| Compound | Symmetry | System | experiment | Functional | Remark | Result |
|---|---|---|---|---|---|---|
| Cd4S3Se | Cm | - | - | optB88-vdW | - | ΔE_f -0.75 eV per atom |
| (010)-oriented PtPdSi2 surface | Pmc21 | 11.9 Å slab | - | DFT (PBE) | - | electronic density of states near the Fermi level (within about 0.2 eV) 0.490 states/eV per atom |
| tetragonal SrTiO3 | I4/mcm | Sc substituting for Ti, 1 in 8 | - | AM05 | doubtful: it includes the strain energy of another functional's geometry | ΔE_sub 1.72 eV |
| tetragonal ZnP2 | - | - | volume = 19.82 Å³/atom (diffraction) | DFT (PBEsol) | - | average volume per atom 19.3 A^3/atom |
| fluorite SrF2 | Fm-3m | neutral F vacancy, 24-atom cell | - | HSE06@PBE | - | calculated largest E_g near the Fermi energy 7.000 eV; calculated occupied-unoccupied gap 1.212 eV; net spin magnetization integrated over the cell 1 μB; highest spin magnetic moment among all atomic sites 0.031 μB |
| HgZn2SeTe2 | P3m1 | - | - | DFT (PBEsol) | without LO-TO splitting | highest phonon wavenumber at q = 0 (without LO–TO splitting) 192 cm-1 |
| Nb3W2Mo | P3m1 | - | - | MACE-MPA-0 (machine-learned potential) | - | Hill shear modulus 80.01 GPa; Young's modulus (Voigt–Reuss–Hill average) 218.5 GPa; elastic stiffness coefficient c11 376.6 GPa; elastic stiffness coefficient c12 210.0 GPa; elastic stiffness coefficient c13 232.5 GPa; elastic stiffness coefficient c33 329.2 GPa |
| Au2ZnSnTe4 | I-42m | substitutional Bi impurity at the Sn site, 1/4 substitution | - | optB88-vdW | doubtful: it includes the strain energy of another functional's geometry | ΔE_sub 0.48 eV |
| Li2PdAl | F-43m | substitutional Zn impurity at the Al site, 1/8 substitution | - | DFT (PBE) | - | unit-cell edge length a 6.101 angstrom; average distance from the dopant site to its 8 nearest neighbors 2.643 angstrom; relative change in volume per atom -0.025 % |
| (100)-oriented Fe2Ni3 surface | C2/m | 7.1 Å slab | - | DFT (PBEsol) | - | net magnetization 1.53 μB/atom |
| RhPd | P4/mmm | (110) surface, 7.7 Å film | - | DFT (PBEsol) | - | work function Φ 5.25 eV |
| Ag2F | P-3m1 | - | - | DFT-LDA | - | electronic density of states near the Fermi level (within about 0.4 eV) 0.118 states/eV per atom |